First-principles data

Formula & Space group & Case & Theory & Remark & Result & experiment \\
\hline
Al$_{3}$Cu$_{2}$Co & Fmm2 & - & DFT-PBEsol & - & lattice constant a 4.683 Å; lattice constant b 8.899 Å; lattice constant c 7.685 Å; density 5.536 g/cm³; mean distance to the nearest neighbour 2.426 Å; longest distance from Co to its first shell of neighbours 3.175 Å & - \\
matlockite-type BaFI & P4/nmm & -2.25% axial strain in the [110] direction & HSEsol & - & calculated smallest direct gap 5.048 eV & - \\
WSnO$_{5}$ & I4mm & - & DFT-PBEsol & - & volume 18.6 Å³ per atom & - \\
NiPd & P$\bar{3}$m1 & - & vdW-DF2 & - & magnetic moment 0.50 μB per atom & - \\
Ni$_{2}$CoGe$_{6}$ & I4/mmm & +1% equibiaxial strain in (001) & DFT-PBE & - & volume 15.8 Å³ per atom & - \\
CdCr2SiO6 & P-3m1 & - & DFT-PBEsol & - & density 4.947 g/cm³; mean distance to the nearest neighbour 1.869 Å; lattice constant a 2.950 Å; lattice constant c 15.16 Å; mean distance from the Cr site to its 5 nearest neighbours 2.050 Å & - \\
lanthanum scandium oxide & P3m1 & - & DFT-PBE & doubtful: it includes the strain energy of another functional's geometry & formation energy -3.30 eV per atom & - \\
Ge$_{2}$N$_{2}$O & Cmc2$_{1}$ & - & DFT-PBE & - & hole mass (harmonic mean over directions) 1.538 m_e & - \\
spinel cadmium aluminum oxide & - & - & PBE0@PBE & - & calculated band gap 5.13 eV & - \\
Pb3SnTi2O9 & Cm & - & hybrid DFT (HSE06) & - & calculated smallest direct gap 3.948 eV & - \\
Ti2NbN3 & I4/mmm & +0.75% biaxial strain in the (001) plane & PET-OMat-S (machine-learned potential) & - & energy relative to the unstrained cell 2.072 meV/atom; mean in-plane stress, positive in tension 4.277 GPa & - \\
Sn$_{3}$MoS$_{8}$ & R$\bar{3}$m & +2.4% equibiaxial strain in (0001) & PET-MAD-S 1.6 (machine-learned potential) & - & energy relative to the unstrained cell 6.505 meV/atom; mean in-plane stress, positive in tension 1.763 GPa & - \\
yttrium orthotantalate & P$\bar{4}$m2 & - & DFT-PBE & without LO-TO splitting & highest zone-center phonon 654 cm⁻¹ & YTaO4 (C2/c): highest zone-centre phonon 825 cm⁻¹ (powder, Raman at room temperature) \\
matlockite-type BaFCl & P4/nmm & - & DFT-PBE & - & electron effective mass 0.58 electron masses & - \\
Si$_{7}$C$_{6}$Ge & R3m & P = 8 GPa & DFT (LDA) & doubtful: the k-mesh, or the interpolation on it, may be too coarse & density of states within about 0.4 eV of the Fermi level 0.140 states/eV per atom & - \\
V$_{4}$SrCs$_{2}$O$_{12}$ & P4/mmm & -1.5% axial strain in the [001] direction & DFT-PBEsol & - & hole mass (harmonic mean over directions) 2.512 m_e; energy relative to the unstrained cell 0.947 meV/atom; uniaxial stress, positive in tension -0.950 GPa & - \\
Cu$_{4}$KAs$_{2}$ & R$\bar{3}$m & -1.5% equibiaxial strain in (0001) & PET-OMAD-S (machine-learned potential) & - & energy relative to the unstrained cell 5.043 meV/atom; mean in-plane stress, positive in tension -3.111 GPa & - \\
PbSrF$_{4}$ & P4/nmm & - & PBE+D3(BJ) & doubtful & hole mass (harmonic mean over directions) 3.972 m_e & - \\
AlCo$_{2}$IrTi$_{2}$ & Amm2 & +1.5% biaxial strain in (100), no Poisson relaxation & DFT-PBEsol & - & mean distance to the nearest neighbour 2.540 Å; shortest distance from Al to its first shell of neighbours 2.588 Å; longest distance from Al to its first shell of neighbours 2.820 Å & - \\
ZrCr2Nb2N5 & Imm2 & - & DFT (r2SCAN) & not the ground state & density of states within about 0.2 eV of the Fermi level 0.340 states/eV per atom; spin polarisation near the Fermi level 1.56 % & - \\
2H-tungsten(IV) sulfide & - & - & rev-vdW-DF2 & - & bulk modulus 64 GPa & bulk modulus 61 GPa \\
wurtzite cadmium(II) telluride & P6$_{3}$mc & P = 1 GPa & DFT-PBE & without LO-TO splitting & highest zone-center phonon 142 cm⁻¹ & CdTe (F-43m) at ambient pressure: highest zone-centre phonon 141 cm⁻¹ (Raman scattering) \\
alpha-cuprous aluminum chloride & - & +1% strain along the [001] axis, no transverse cell relaxation & DFT-PBEsol & - & mean distance to the nearest neighbour 2.183 Å; shortest distance from Cl to its first shell of neighbours 2.159 Å; longest distance from Cl to its first shell of neighbours 2.300 Å & - \\
Ag$_{2}$Au$_{2}$NaP$_{4}$ & P$\bar{3}$m1 & - & DFT-PBEsol & - & volume 20.6 Å³ per atom & - \\
Rh$_{3}$Pt$_{5}$ & I4/mmm & - & DFT-PBEsol & - & lattice constant a 5.472 Å; lattice constant c 7.724 Å; density 18.44 g/cm³; mean distance to the nearest neighbour 2.733 Å; shortest distance from Pt to its first shell of neighbours 2.733 Å; longest distance from Pt to its first shell of neighbours 2.736 Å & - \\
HgZn2STe2 & P3m1 & - & DFT-PBE & without LO-TO splitting & highest zone-center phonon 282 cm⁻¹ & - \\
hafnium zirconate & P2$_{1}$/m & - & DFT (r2SCAN) & doubtful: it includes the strain energy of another functional's geometry & formation energy -3.83 eV per atom & - \\
In$_{2}$Pt$_{8}$Te & P4/mmm & - & MACE-MPA-0 (machine-learned potential) & - & lowest optical phonon at the zone centre (negative if imaginary) 43.10 cm⁻¹ & - \\
scandium orthotantalate & I$\bar{4}$m2 & - & DFT-PBE & - & electron effective mass 0.50 electron masses & - \\
PbAg$_{2}$GeSe$_{4}$ & I$\bar{4}$ & -1% axial strain in the [110] direction & DFT-PBE & - & volume 29.6 Å³ per atom & - \\
PrCrO3 & Pnma & - & PBE+U & - & lattice constant a 5.619 Å; lattice constant b 7.841 Å; lattice constant c 5.509 Å & a = 5.453, b = 5.479, c = 7.718 Å (orthorhombic perovskite, 300 K, Pbnm setting, neutron powder diffraction, on the paper's own axes) \\
TiSnS2Se2 & C2/m & +2% uniaxial strain along [010] & DFT (LDA) & - & calculated band gap 0.00 eV & - \\